Simulation summary

crystal & symmetry & system & functional & calculated E$_{gap}$ [eV] & expt. \\
\hline
CdSc2O & R3m & - & r²SCAN & 0.0 & - \\
nickel disilicide & Fm$\bar{3}$m & +3% [110] uniaxial strain & PBEsol+DMFT & 0.0 & - \\
Cs$_2$Cd$_2$F$_4$BrCl & I4mm & - & HSE & 4.5 & - \\
CaH4O2BrCl & Imm2 & - & AM05 & 5.1 & - \\
Cd$_2$HgZnS$_4$ & R3m & - & GW (G0W0 from r2SCAN) & 1.5 & - \\
TiNbCu$_2$ & P4/mmm & - & r²SCAN & 0.0 & - \\
monoclinic Ba$_2$BiTaO$_6$ & - & +2% [001] uniaxial strain, lateral dimensions fixed & HSEsol & 3.4 & Ba2BiTaO6 (R-3): band gap 3.2 eV (film, 40 nm, optical absorption) \\
GaAl$_2$P$_2$As & I$\bar{4}$m2 & +1.5% [110] uniaxial strain & LDA & 1.4 & - \\
BiIn3Te6 & R3m & - & rVV10 & 0.0 & - \\
Hg3SSe2 & P3m1 & on the lattice of Cd3SSe2 & revM11 & 4.1 & - \\
gold(I) sulfide & Pn$\bar{3}$m & - & DD-r2SCANH & 3.3 & - \\
TiSHBr & R3m & - & HSE06+D3 & 1.9 & - \\